First-principles data

monoclinic Ge1 N4 Si1 Zn2 in No. 7 ((100) biaxial strain, ε = +1%) was studied in PET-OMat-S (machine-learned potential), where its volume equals 11.3 Å³/atom. orthorhombic PbTiS₄ (lead titanium sulfide) in No. 65 was studied in MACE-MPA-0 (machine-learned potential), where its volume equals 23.3 Å³/atom. Within DFT-PBEsol, tetragonal HfNbO₄ (hafnium niobium oxide) in No. 115 (-0.75% [100] uniaxial strain) is found to have a volume of 10.5 Å³/atom. tetragonal TaVN (tantalum vanadium nitride) in No. 129 was studied in DFT-PBEsol, where its volume equals 11.4 Å³/atom. Cd2SSe in P4/mmm was studied in DFT (LDA), where its volume equals 20.5 Å³/atom. Within DFT-PBE, orthorhombic Au1 Cl1 Te2 in No. 63 (under an applied pressure of 2 GPa) is found to have a volume of 26.6 Å³/atom. Experiment gives Au1 Cl1 Te2 (Cmcm) at ambient pressure a volume of 26.16 Å³/atom (diffraction). orthorhombic Cu-Zr compound CuZr in No. 63 was studied in MACE-MPA-0 (machine-learned potential), where its volume equals 17.8 Å³/atom. marcasite-type ruthenium diantimonide in No. 58 was studied in DFT-PBEsol, where its volume equals 21.0 Å³/atom. Experimentally, RuSb2 (Pnnm) has a volume of 21.05 Å³/atom (diffraction). tetragonal Ag4 Ge1 S2 Se2 in No. 113 was studied in DFT (LDA), where its volume equals 20.7 Å³/atom. Within DFT-PBE, rhombohedral Ti₄MoN₅ (titanium molybdenum nitride) in No. 166 is found to have a volume of 9.8 Å³/atom. Within DFT (r2SCAN), LiPdGa2 in Fm-3m is found to have a volume of 14.2 Å³/atom. As measured, LiPdGa2 (Fm-3m) has a volume of 13.87 Å³/atom (diffraction). cubic AgAl₅Te₈ (silver aluminum telluride) in No. 216 was studied in RPBE, where its volume equals 29.8 Å³/atom. orthorhombic Br3 Cl3 Ru2 in No. 38 ((001) biaxial strain, ε = +0.8%) was studied in rVV10, where its volume equals 24.8 Å³/atom. Within MACE-MPA-0 (machine-learned potential), Ti3C2Ge in P63/mmc (-1.5% biaxial strain in the (0001) plane) is found to have a volume of 12.1 Å³/atom. rhombohedral Mn-Fe-Co compound MnFe₂Co in No. 166 (+1% [112̄0] uniaxial strain) was studied in MACE-MPA-0 (machine-learned potential), where its volume equals 11.2 Å³/atom. Within DFT-PBEsol, trigonal GaAlN₂ (gallium aluminum nitride) in No. 156 (ordered, space group P3m1, 50% unlike pairs) is found to have a volume of 10.9 Å³/atom. tetragonal CdHg₃Te₄ (cadmium mercury telluride) in No. 115 was studied in r²SCAN+D3(BJ)-ATM, where its volume equals 35.0 Å³/atom. tetragonal Pb₂SnTiO₆ (lead tin titanium oxide) in No. 87 was studied in DFT-PBE, where its volume equals 13.2 Å³/atom. Within r²SCAN+D3(BJ)-ATM, WS2 in P63/mmc is found to have a volume of 18.2 Å³/atom. Experimentally, it has a volume of 17.68 Å³/atom (diffraction). monoclinic C1 N3 Nb2 Ta2 in No. 8 (+1.5% [100] uniaxial strain) was studied in DFT-PBE, where its volume equals 11.0 Å³/atom. Nb4AsP3 in C2 (+0.8% biaxial strain in the (001) plane) was studied in PET-OMat-S (machine-learned potential), where its volume equals 16.8 Å³/atom. Within DFT-PBEsol, monoclinic WMoSi₄ (tungsten molybdenum silicide) in No. 3 is found to have a volume of 13.3 Å³/atom. Within DFT-PBE, YNiSi3 in Cmmm is found to have a volume of 16.4 Å³/atom. In experiments on YNiSi3 (Amm2), the volume is 16.59 Å³/atom (diffraction). tetragonal Pb₂HfRuO₆ (lead hafnium ruthenium oxide) in No. 87 was studied in DFT-PBEsol, where its volume equals 12.9 Å³/atom. orthorhombic Ge1 Se8 Si1 Sn2 in No. 47 was studied in DFT-PBE, where its volume equals 26.2 Å³/atom. Within DFT-PBEsol, In2GaYTe6 in P-6m2 is found to have a volume of 34.1 Å³/atom. Within BLYP, chalcopyrite silver gallium sulfide (under an applied pressure of 2 GPa) is found to have a volume of 22.8 Å³/atom. When AgGaS2 (I-42d) at ambient pressure is measured, the volume is 21.30 Å³/atom (diffraction). MoRu in P-6m2 (at 5 GPa) was studied in DFT (r2SCAN), where its volume equals 14.3 Å³/atom. Within DFT-PBE, Nb3Fe2Ga6 in Pmmn is found to have a volume of 15.4 Å³/atom. Ga2PAs in F-43m was studied in DFT-PBEsol, where its volume equals 21.3 Å³/atom. rhombohedral Mo1 S1 Te1 in No. 160 ((0001) biaxial strain, ε = +1.2%) was studied in vdW-DF-cx, where its volume equals 21.5 Å³/atom. hexagonal Al2 C2 Cd3 Ge3 in No. 187 (under an applied pressure of 3 GPa) was studied in DFT (r2SCAN), where its volume equals 18.3 Å³/atom.